Calculated properties

At the PW91 level, hexagonal BiNa<sub>3</sub> in P6<sub>3</sub>/mmc, No. 194 (remark: without LO-TO splitting) shows a maximum zone-center phonon frequency (no LO-TO splitting) of 182 1/cm.

At the MACE-MPA-0 (machine-learned potential) level, NiCoFeTi in Pmm2, No. 25 (remark: without LO-TO splitting) shows a maximum zone-center phonon frequency (no LO-TO splitting) of 266 1/cm.

According to PBEsol, Fe<sub>4</sub>GeSi<sub>3</sub> in R3, No. 146 (remark: without LO-TO splitting) has a maximum zone-center phonon frequency (no LO-TO splitting) of 463 1/cm.

At the PBE+D3(BJ) level, GaAl2As3 in I-4m2 (+2% uniaxial strain along [001]) (remark: without LO-TO splitting) shows a maximum zone-center phonon frequency (no LO-TO splitting) of 390 1/cm.

According to LDA, Cd4Te3Se in P-43m (-1.5% biaxial strain in the (111) plane) (remark: without LO-TO splitting) has a maximum zone-center phonon frequency (no LO-TO splitting) of 180 1/cm.

At the PET-MAD-S 1.6 (machine-learned potential) level, CuAl in Pm-3m (on the lattice of NiAl) (remark: without LO-TO splitting) shows a maximum zone-center phonon frequency (no LO-TO splitting) of 316 1/cm.

According to PBEsol, chalcopyrite CdGeAs2 in I-42d (-0.75% biaxial strain in the (001) plane) (remark: without LO-TO splitting) has a maximum zone-center phonon frequency (no LO-TO splitting) of 263 1/cm. In experiments on unstrained CdGeAs2 (I-42d), the highest zone-centre phonon is 273.7 cm⁻¹ (room-temperature micro-Raman).

According to PBE, TiO<sub>2</sub>-B (remark: without LO-TO splitting) has a maximum zone-center phonon frequency (no LO-TO splitting) of 815 1/cm. As measured, TiO2 (C2/m) has a highest zone-centre phonon of 857 cm⁻¹ (nanostructure, Raman spectroscopy).

According to PET-MAD-S 1.6 (machine-learned potential), ZnHgS<sub>2</sub> in P3m1, No. 156 (remark: without LO-TO splitting) has a maximum zone-center phonon frequency (no LO-TO splitting) of 323 1/cm.

According to MACE-MPA-0 (machine-learned potential), CuAgIrMo in P3m1, No. 156 (remark: without LO-TO splitting) has a maximum zone-center phonon frequency (no LO-TO splitting) of 197 1/cm.

According to SevenNet-l3i5 (machine-learned potential), ZnHgO<sub>2</sub> in P3m1, No. 156 (remark: without LO-TO splitting) has a maximum zone-center phonon frequency (no LO-TO splitting) of 520 1/cm.

According to PBE, Tl<sub>2</sub>BrCl in P4/mmm, No. 123 (remark: without LO-TO splitting) has a maximum zone-center phonon frequency (no LO-TO splitting) of 68 1/cm.

At the RPBE level, InSb-I (remark: without LO-TO splitting) shows a maximum zone-center phonon frequency (no LO-TO splitting) of 166 1/cm. Experiment gives it a highest zone-centre phonon of 180 cm⁻¹ (zinc blende, Raman spectroscopy).

According to MACE-MPA-0 (machine-learned potential), IrAgO3 in Fd-3m (remark: without LO-TO splitting) has a maximum zone-center phonon frequency (no LO-TO splitting) of 632 1/cm.

At the PET-OMat-S (machine-learned potential) level, SnInCu in Amm2, No. 38 (remark: without LO-TO splitting) shows a maximum zone-center phonon frequency (no LO-TO splitting) of 129 1/cm.

At the r2SCAN level, rock-salt TaC (remark: without LO-TO splitting) shows a maximum zone-center phonon frequency (no LO-TO splitting) of 534 1/cm.

At the PET-OMAD-S (machine-learned potential) level, In<sub>5</sub>P<sub>3</sub>As<sub>2</sub> in R3m, No. 160 (remark: without LO-TO splitting) shows a maximum zone-center phonon frequency (no LO-TO splitting) of 323 1/cm.

According to rigid-ion Morse (force field), GeSi3O8 in Pmmm (+1.5% shear strain between [001] and [100]) (remark: without LO-TO splitting) has a maximum zone-center phonon frequency (no LO-TO splitting) of 1023 1/cm.

According to PBEsol, Hg2STe in P3m1 (remark: without LO-TO splitting) has a maximum zone-center phonon frequency (no LO-TO splitting) of 240 1/cm.

At the rVV10 level, ReO3-type WO<sub>3</sub> ((110) biaxial strain, ε = +0.75%) (remark: without LO-TO splitting) shows a maximum zone-center phonon frequency (no LO-TO splitting) of 576 1/cm.

According to PBE, SnSi<sub>7</sub> in Pm, No. 6 (remark: without LO-TO splitting) has a maximum zone-center phonon frequency (no LO-TO splitting) of 487 1/cm.

At the LDA level, HgCdTe<sub>2</sub> in P3m1, No. 156 (under an applied pressure of 1 GPa) (remark: without LO-TO splitting) shows a maximum zone-center phonon frequency (no LO-TO splitting) of 157 1/cm.

According to PET-OMat-S (machine-learned potential), a sheet of Al2SeS (+1% biaxial strain in its plane) (remark: without LO-TO splitting) has a maximum zone-center phonon frequency (no LO-TO splitting) of 451 1/cm.

At the PET-OMat-S (machine-learned potential) level, Al<sub>2</sub>CuIr in P4/mmm, No. 123 ((100) biaxial strain, ε = -2%) (remark: without LO-TO splitting) shows a maximum zone-center phonon frequency (no LO-TO splitting) of 369 1/cm.